With HSE, we obtain for W_As in trigonal Ge2As2Te5 (space group No. 164) (1 in 8) a computed largest spacing between adjacent energy levels near the Fermi level of 0.322 eV, a computed HOMO-LUMO gap of 0.322 eV, a total spin magnetic moment of the cell of 3 Bohr magnetons and a largest on-site spin moment of 2.009 Bohr magnetons.

With DFT-LDA, we obtain for tetragonal Ag6SiSO8 (space group No. 141) a computed largest spacing between adjacent energy levels near the Fermi level of 0.942 eV and a computed HOMO-LUMO gap of 0.133 eV.

With HSE, we obtain for Si_P in triclinic ordered In0.75Ga0.25P0.25Sb0.75 (space group No. 1) (1 in 4) a computed largest spacing between adjacent energy levels near the Fermi level of 0.435 eV and a computed HOMO-LUMO gap of 0.000 eV.

Calculations on neutral V_Ga (site 1 of 4) in triclinic In3Ga4Sb7 (space group No. 1) (28-atom cell) with HSE yield a computed largest spacing between adjacent energy levels near the Fermi level of 0.261 eV and a computed HOMO-LUMO gap of 0.000 eV.

With r²SCAN+rVV10, we obtain for P substituting for N (site 1 of 3) in NaC4N3 (space group P-1) (1 in 18) (remark: doubtful: the cell isn't fully relaxed) a computed largest spacing between adjacent energy levels near the Fermi level of 2.793 eV and a computed HOMO-LUMO gap of 2.793 eV.

With HSE, we obtain for Y2Sc3In3N8 (space group P-4m2) a computed largest spacing between adjacent energy levels near the Fermi level of 1.238 eV and a computed HOMO-LUMO gap of 1.238 eV.

Calculations on Te substituting for Cu in delafossite LaCuO2 (space group R-3m) (25% Te) with r²SCAN yield a computed largest spacing between adjacent energy levels near the Fermi level of 2.444 eV and a computed HOMO-LUMO gap of 0.000 eV.

With r²SCAN, we obtain for BaZrO3 (space group I4/mcm) a computed largest spacing between adjacent energy levels near the Fermi level of 3.719 eV and a computed HOMO-LUMO gap of 3.719 eV. In experiments on BaZrO3 (Pm-3m), the band gap is 4.97 eV (powder, 295 K, diffuse reflectance).

With HSE, we obtain for Al_Cd in monoclinic ordered Mg0.25Cd0.25Zn0.5O (space group No. 10) (1 in 4) a computed largest spacing between adjacent energy levels near the Fermi level of 2.123 eV and a computed HOMO-LUMO gap of 0.000 eV.

Calculations on In substituting for Ge (site 3 of 3) in PbGe4O9 (space group C2) (1 in 8) with r²SCAN yield a computed largest spacing between adjacent energy levels near the Fermi level of 3.560 eV and a computed HOMO-LUMO gap of 0.000 eV.

Calculations on CdSiPAs (space group I212121) with DD-RSH-CAM yield a computed largest spacing between adjacent energy levels near the Fermi level of 1.804 eV and a computed HOMO-LUMO gap of 1.804 eV.

With mTASK, we obtain for Ge substituting for In (site 1 of 2) in CsInBr3 (space group R-3) (1 in 6) (remark: doubtful: the moment doesn't fit the electron count, so bands are partly filled on this k-mesh) a computed largest spacing between adjacent energy levels near the Fermi level of 0.713 eV and a computed HOMO-LUMO gap of 0.000 eV.

Calculations on MgZn3O4 (space group Pmc21) with GGA-PBEsol yield a computed largest spacing between adjacent energy levels near the Fermi level of 1.223 eV and a computed HOMO-LUMO gap of 1.223 eV. In the lab, Mg0.25Zn0.75O (alloy, wurtzite, P63mc) shows a band gap of 3.8 eV (film, 300 K, optical absorption).

With HSE, we obtain for neutral Li_i in rhombohedral Na5H4F (space group No. 166) (40-atom cell) a computed largest spacing between adjacent energy levels near the Fermi level of 4.670 eV and a computed HOMO-LUMO gap of 0.000 eV.

With HSE, we obtain for Pb_Ga (site 2 of 4) in trigonal In2Ga4P5As (space group No. 156) (25% Pb) (remark: doubtful: the moment doesn't fit the electron count, so bands are partly filled on this k-mesh) a computed largest spacing between adjacent energy levels near the Fermi level of 0.320 eV, a computed HOMO-LUMO gap of 0.000 eV, a total spin magnetic moment of the cell of 0.778 Bohr magnetons and a largest on-site spin moment of 0.146 Bohr magnetons.

Calculations on a free-standing 2D crystal of AsP3 with r²SCAN+rVV10 yield a computed largest spacing between adjacent energy levels near the Fermi level of 2.041 eV and a computed HOMO-LUMO gap of 2.041 eV.